Computed values

At the r2SCAN level, cubic Laves phase LaCo2 shows a ρ of 8.650 g/cm³, an average nearest-neighbor distance ⟨d_NN⟩ of 2.742 Å, a lattice parameter a of 7.333 Å and a ⟨d_NN⟩ (Co site, 6-fold coordination) of 2.593 Å. Experimentally, it has a = 7.449 Å.

At the HSE06 level, CaYC4 (space group Cmmm, orthorhombic) (+1% uniaxial strain along [001]) (remark: without LO-TO splitting) shows an ω_max(Γ) of 1865 cm^-1.

At the r2SCAN level, MgCuSi (space group P4/nmm, tetragonal) shows an atomic volume of 15.6 Å³/atom.

According to r2SCAN+D3(BJ)-ATM, SrYAgSeTe2 (space group Cmcm, orthorhombic) has an atomic volume of 28.6 Å³/atom.

At the SevenNet-l3i5 (machine-learned potential) level, magnesium telluromolybdate (space group P312, trigonal) shows an atomic volume of 12.1 Å³/atom. As measured, MgMoTeO6 (P21212) has a volume of 13.12 Å³/atom (296 K, diffraction).

According to optPBE-vdW, TaMoAs2 (space group Imm2, orthorhombic) has an average DOS within approximately ±0.2 eV of the Fermi level of 0.381 states/eV per atom and a mean Fermi speed of 4.432 10⁵ m/s.

At the PBEsol level, GaAl4As5 (space group R3m, rhombohedral) shows a hole effective mass (harmonic mean over directions) of 0.195 m_0, a G_Hill of 40.21 GPa, a Young's modulus (Voigt–Reuss–Hill average) of 101.6 GPa, a ν_H of 0.264 and a Vickers hardness (empirical model) of 6.072 GPa.

At the HSE06 level, Si3C2Ge (space group I-4m2, tetragonal) (+3% biaxial strain in the (100) plane) shows an atomic volume of 13.6 Å³/atom.

At the PET-OMat-S (machine-learned potential) level, ScZn2GaAl (space group Imm2) shows a lowest zone-centre optic mode frequency (negative when imaginary) of 90.32 cm^-1.

At the r2SCAN+D3(BJ) level, MgCdTe2 (space group P-4m2) (+3% biaxial strain in the (001) plane) shows a calculated band gap of 1.87 eV.

At the N12-SX level, K2ScCl5 (space group P4/mmm, tetragonal) shows a calculated band gap of 4.81 eV.

According to PBEsol, SrCu2SiS4 (space group I-42m, tetragonal) (+3.6% biaxial strain in the (001) plane) (remark: doubtful) has a static k value of 12.0.

According to LDA, Ba2Cd2In (space group Immm, orthorhombic) (remark: doubtful: it includes the strain energy of another functional's geometry) has a ΔH_f of -0.34 eV atom⁻¹.

At the HSE06 level, MgCd3S2Se2 (space group R3m, rhombohedral) (-1% biaxial strain in the (0001) plane) shows a lowest zone-centre optic mode frequency (negative when imaginary) of 52.14 cm^-1.

According to r2SCAN, Ti4RhPd (space group P4/mmm, tetragonal) (-2% biaxial strain in the (001) plane) (remark: without LO-TO splitting) has an ω_max(Γ) of 331 cm^-1.

According to HSE06, Mg2SeS (space group P4/nmm, tetragonal) (2 + 2 superlattice) has a calculated band gap of 3.14 eV.